Formula, Space group, Theory, Volume per atom [A^3/atom], measured
Hf2SeS3, #164, r2SCAN+rVV10, 23.1, -
AlAuTe2, #122, r²SCAN, 30.0, -
Ca5Y4Ge10, Amm2, r²SCAN, 23.4, -
TiSnO3, R-3, HSE06, 17.1, -
Zr16Li31N31, #8, r²SCAN, 10.4, -
Ba3CdFe4(SO4)8, P1, r2SCAN+U, 13.5, -
Be2VC2, #164, r²SCAN, 7.6, -
AgPS3, #136, r2SCAN+rVV10, 23.3, AgPS3 (C2/m): volume = 21.13 Å³/atom (diffraction)
BaCa2As2O8, #148, HSE06, 13.6, -
TaCu2AgSe4, #28, r²SCAN, 24.9, -
tetragonal lithium indate, -, r2SCAN+rVV10, 10.7, -
Ta3O7Br, #63, r²SCAN, 15.3, -
Ag3S2O7, #2, r²SCAN, 14.3, -
K2LiPtF5, P4/mmm, r2SCAN+rVV10, 13.9, -
Ni6P2S, #189, r2SCAN+rVV10, 10.9, -
RbInGa2F8, Pmmn, r2SCAN+rVV10, 14.4, -
LuBa2Si2O6F3, #123, r²SCAN, 17.5, -
Cs3K(SO4)Te, Pmn21, HSE06, 29.5, -
Cu2LuDyO4, #164, optB86b-vdW, 15.0, -
GeO2, Pnma, r²SCAN, 10.1, GeO2 (P42/mnm): volume = 9.20 Å³/atom (diffraction)
InZn5Te6, #160, MS2, 28.2, -
WMgPbCaO6, #4, r2SCAN+rVV10, 12.0, -
SrLa6ThZr6N14, R-3, r²SCAN, 15.1, -
RhY14Na2O14I14Br5, #2, r²SCAN, 26.0, -